Simulation summary

Calculations on orthorhombic cobalt ferrite (Imma, orthorhombic) with RPBE yield a bulk modulus of 158 GPa. As measured, CoFe2O4 (inverse spinel, Fd-3m) has a bulk modulus of 179.4 GPa (298 K, reciprocal of measured compressibility). Calculations on beta-iron monoboride (Pnma, orthorhombic) with optB88-vdW yield a lattice constant a of 5.439 Å, a lattice constant b of 2.940 Å and a lattice constant c of 3.989 Å. As measured, FeB (Pnma) has a = 5.502, b = 2.948, c = 4.06 Å (300 K, diffraction, on the paper's own axes). Calculations on monoclinic tin niobate (C2/c, monoclinic) with r2SCAN+D3 yield a lattice constant a of 17.093 Å, a lattice constant b of 4.878 Å, a lattice constant c of 5.558 Å and a cell angle β of 91.14 degrees. When SnNb2O6 (C2/c) is measured, a = 17.12 Å (film, 20 nm, X-ray diffraction, on the paper's own axes). With r2SCAN+D3, we obtain for delafossite copper gallium oxide a highest phonon at Γ with LO-TO splitting of 765 cm⁻¹. Calculations on alpha-magnesium hydride (P42/mnm, tetragonal) with HSEsol yield a volume of 9.9 Å³ per atom. In experiments on it, the volume is 10.27 Å³/atom (diffraction). Calculations on zircon-type yttrium arsenate with r2SCAN0 yield a calculated least direct gap of 7.56 eV. With MS2, we obtain for tetragonal Cd12Ge17B8O58 (P-4, tetragonal) a volume of 11.1 Å³ per atom. In experiments on it, the volume is 11.02 Å³/atom (293 K, diffraction). With PBE+U, we obtain for cubic nickel chromite (Fd-3m, cubic) a spin moment of Ni of 1.69 μB and a spin moment of Cr of 2.48 μB. In the lab, NiCr2O4 (Fddd) shows an ordered moment of 1.83 μB (for Ni, 2 K, neutron powder diffraction) and an ordered moment of 1.49 μB (for Cr, 2 K, neutron powder diffraction). With r2SCAN0, we obtain for tetragonal triuranium silicide an energy of formation of -0.65 eV per atom. Measurements on U3Si (I4/mcm) find a formation enthalpy of -100 kJ/mol (fluorine bomb calorimetry). Calculations on BaFeSi4O10 (P4/ncc) with r2SCAN meta-GGA yield an energy of formation of -2.89 eV per atom. With DFT (PBE), we obtain for γ-germanium nitride (Fd-3m, cubic) an energy of formation of 0.10 eV per atom. Experimentally, Ge3N4 (phase not stated) has a formation enthalpy of -65.3 kJ/mol (298 K). With r2SCAN meta-GGA, we obtain for BaGa2Ge2O8 (P21/c) an electronic permittivity of 2.88. Calculations on rhombohedral SrNa2GeS4 (R3c, rhombohedral) with vdW-DF3-opt2 yield a calculated least direct gap of 2.49 eV. Measurements on it find a band gap of 3.8 eV (powder, optical absorption edge). With BEEF-vdW, we obtain for zincblende cadmium telluride (F-43m, cubic) (remark: without LO-TO splitting) a top optical phonon of 127 cm⁻¹. As measured, it has a highest zone-centre phonon of 141 cm⁻¹ (Raman scattering). With revTPSS, Reuss's bound, as under hydrostatic pressure, we obtain for brucite (magnesium hydroxide) a bulk modulus of 39 GPa. Experiment gives it a bulk modulus of 41.5 GPa (brucite, 298 K). With PBE+D3, we obtain for AlNb2C MAX phase a bulk modulus of 188 GPa. Measurements on it find a bulk modulus of 209 GPa (MAX phase). With HSE06 hybrid DFT, we obtain for orthorhombic BaV2O6·H2O (P212121, orthorhombic) a bulk modulus of 28 GPa. With r2SCAN+rVV10, we obtain for rocksalt vanadium monoxide a cohesive energy of 6.17 eV per atom. When it is measured, the cohesive energy is 1195 kJ/mol (heats of formation). With PBE+D3, we obtain for monoclinic potassium triborate (P21/c, monoclinic) a lattice constant a of 9.328 Å, a lattice constant b of 6.682 Å, a lattice constant c of 21.151 Å and a cell angle β of 94.51 degrees. With HSE06, corrected for spin-orbit coupling, we obtain for Tl6SeI4 (P4/mnc) an energy of formation of -0.58 eV per atom. As measured, it has a formation enthalpy of -609.7 kJ/mol (298 K, EMF). With HSE06 hybrid DFT, we obtain for hexagonal Fe2BP3O12 (P63/m, hexagonal) a calculated band gap of 4.15 eV. With B3LYP, we obtain for orthorhombic potassium trihydrogen selenite (Pbcn, orthorhombic) a calculated band gap of 6.67 eV. When it is measured, the optical gap is 4.88 eV (single crystal, 293 K, optical absorption edge). Calculations on Ti2SnC MAX phase (P63/mmc) with r2SCAN+D3 yield a volume of 14.6 Å³ per atom. With optB88-vdW, we obtain for AlB2-type magnesium diboride (P6/mmm, hexagonal) (remark: the same as without the splitting, since it is a metal in optB88-vdW) a highest phonon at Γ with LO-TO splitting of 684 cm⁻¹. Calculations on α-WB (I41/amd) with BEEF-vdW yield a bulk modulus of 343 GPa. As measured, it has a bulk modulus of 381 GPa (powder, radial X-ray diffraction in a diamond anvil cell to 36 GPa). With optB86b-vdW, we obtain for chromium germanium carbide MAX phase a volume of 11.1 Å³ per atom. With DFT (PBEsol), we obtain for hexagonal intermetallic BaSn5 (P6/mmm, hexagonal) a volume of 28.9 Å³ per atom. Calculations on trigonal intermetallic CaMg2Bi2 (P-3m1, trigonal) with HSE06 hybrid DFT yield a calculated least direct gap of 1.06 eV. Calculations on orthorhombic CdCs2Ge3Se8 (P212121, orthorhombic) with SCAN yield a lattice constant a of 7.774 Å, a lattice constant b of 12.996 Å and a lattice constant c of 18.002 Å. In the lab, it shows a = 7.705, b = 12.682, c = 17.821 Å (293 K, diffraction, on the paper's own axes). Calculations on hexagonal holmium manganite (P63cm, hexagonal) with r2SCAN+U yield a volume of 12.3 Å³ per atom. As measured, HoMnO3 (P63cm) has a volume of 12.43 Å³/atom (diffraction). With vdW-DF-cx, we obtain for hexagonal uranium diboride (P6/mmm, hexagonal) a net moment of 0.00 μB per atom. With r2SCAN meta-GGA, we obtain for monoclinic SrLiBO3 (P21/c, monoclinic) an energy of formation of -2.85 eV per atom.